First-principles data

In the lab, C15H15N3O2 (P-1) shows a = 8.237, b = 8.499, c = 11.211 Å (single crystal, 130 K, single-crystal diffraction, on the paper's own axes). With rVV10, we obtain for C$_{15}$H$_{15}$N$_{3}$O$_{2}$ [P$\bar{1}$] (pressure: 4 GPa) a lattice constant a of 7.844 Å, a lattice constant b of 7.918 Å, a lattice constant c of 10.20 Å, a density of 1.663 g/cm³, a mean distance to the nearest neighbour of 1.146 Å and a shortest distance from H to its first shell of neighbours of 1.037 Å. Calculations on the W-Pt-Cu compound W$_{6}$PtCu [P4/mmm] with EAM (force field) yield a lowest optical phonon at the zone centre (negative if imaginary) of 74.12 cm⁻¹.